{"compound": "Y-Hf-Co compound YHfCo4", "space_group": "F-43m, No. 216", "system": "neutral cobalt vacancy, calculated in a cell of 24 atoms", "method": "r2SCAN", "mean radial shift ⟨Δr⟩ of the defect's first neighbours (negative if inward) [Å]": 0.044, "maximum change in position of a host atom [Å]": 0.227}
{"compound": "MoNi2", "space_group": "I4/mmm", "system": "(001) surface, 21.5 Å film", "method": "vdW-DF3-opt1", "E_vac − EF [eV]": 4.49}
{"compound": "tetragonal SiS2", "space_group": "I-42d", "method": "r2SCAN", "cell parameter a [Å]": 5.555, "c-axis lattice parameter [Å]": 8.695, "experimental value": "a = 5.42, c = 8.718 Å (X-ray diffraction)"}
{"compound": "Cr-Ga compound Cr3Ga4", "space_group": "C2/m, No. 12", "system": "vanadium-for-chromium substitution (next to 5 Cr and 7 Ga), 1/18 substitution", "method": "r²SCAN+rVV10", "remark": "doubtful: it includes the strain energy of another functional's geometry", "substitution energy E_sub [eV]": -0.84}